Curie-Weiss temperature, by material and method

### K2V3O8 (P4bm)
| source | value | notes |
|---|---|---|
| r2SCAN+U | 1.4 K | calculated |
| expt. | -17 K | along c, from the ⁵¹V NMR shift, on a single crystal |

### CsNiCl3 (P63/mmc)
| source | value | notes |
|---|---|---|
| r2SCAN+U+rVV10 | -18 K | calculated |
| expt. | -69 K | magnetic susceptibility |

### pyrochlore Y2Mn2O7
| source | value | notes |
|---|---|---|
| r2SCAN+U | 89 K | calculated |
| expt. | 41 K | from the magnetic susceptibility |
| expt. | 42 K | pyrochlore |
| expt. | 52.2 K | by magnetic susceptibility, on a powder |

### Cs2KMnF6 (I4/mmm)
| source | value | notes |
|---|---|---|
| r2SCAN+U | -0.21 K | calculated |
| expt. | -5 K | powder, magnetic susceptibility |